At the GFN1-xTB (tight binding) level, ordered W$_{0.75}$Mo$_{0.25}$S$_{0.5}$Se$_{1.5}$ [Pm] shows an atomic volume of 18.5 A^3/atom.
At the SevenNet-l3i5 (machine-learned potential) level, ordered Si$_{0.5}$Sn$_{0.5}$ [P3m1] (-1% biaxial strain in the (0001) plane) shows a strain energy of 1.649 meV per atom and an average in-plane stress (tensile positive) of -0.962 GPa.
According to DFT (LDA), Ge$_3$C [P-4m2] has a DOS near E$_F$ (about ±0.2 eV) of 0.100 states/eV per atom, an arithmetic mean of the Voigt and Reuss shear moduli of 68.39 GPa, a VRH-averaged elastic modulus E of 170.2 GPa, a second-order elastic constant C$_{11}$ of 192.1 GPa, a second-order elastic constant C$_{12}$ of 62.52 GPa and a second-order elastic constant C$_{13}$ of 73.11 GPa.
According to DFT-PBEsol, anti-CdCl2-type cesium oxide (+2.4% biaxial strain in the (0001) plane, other dimensions held) has a strain energy of 3.372 meV per atom and an average in-plane stress (tensile positive) of 0.630 GPa.
According to DFT-PBEsol, Al$_2$CS [R3m] has a m$_e$* of 0.31 m_0.
At the DFT (LDA) level, MnS (manganese sulfide) [R-3m] (+1.2% biaxial strain in the (0001) plane) shows a largest atomic spin magnetic moment of 3.955 μB and a hole conductivity effective mass (directional harmonic mean) of 0.252 m_0. In the lab, unstrained MnS (α, Fm-3m) shows an ordered moment of 5 μB (for Mn, low temperature, neutron diffraction).
According to SevenNet-0 (machine-learned potential), FePt2Ni [P4/mmm] (+2% uniaxial strain along [001]) has a strain energy of 1.812 meV per atom and a uniaxial stress σ (positive in tension) of 2.261 GPa.
At the DFT-PBEsol level, MoSiC2 [P3m1] (+4.5% biaxial strain in the (11-20) plane, other dimensions held) shows an average distance from each atom to its closest neighbor of 1.972 angstrom, a shortest center-to-vertex distance in the Si coordination polyhedron of 1.923 angstrom and a longest Si–neighbour distance in the first coordination sphere of 2.033 angstrom.
According to DFT-PBEsol, K$_2$CoNiF$_6$ [P4/mmm] (+1% biaxial strain in the (001) plane) (remark: doubtful: the cells may be in different spin or electronic states, so their differences needn't come from the stated change) has an atomic volume of 12.9 A^3/atom.
According to PBE0@PBE, Mg2SnSiAs4 [C2] has a computed minimum vertical band gap of 2.077 eV.
According to PBE+D4+SOC, InTe (indium monotelluride) [P6$_3$/mmc] has an atomic volume of 35.3 A^3/atom. As measured, InTe (Fm-3m) has a volume of 29.22 Å³/atom (diffraction).
According to DFT-r2SCAN, hcp cadmium (+2.25% uniaxial strain along [11-20]) has a DOS near E$_F$ (about ±0.2 eV) of 0.281 states/eV per atom, a mean Fermi velocity ⟨v$_F$⟩ of 11.91 10⁵ m/s, a strain energy of 1.007 meV per atom and a uniaxial stress σ (positive in tension) of 1.430 GPa.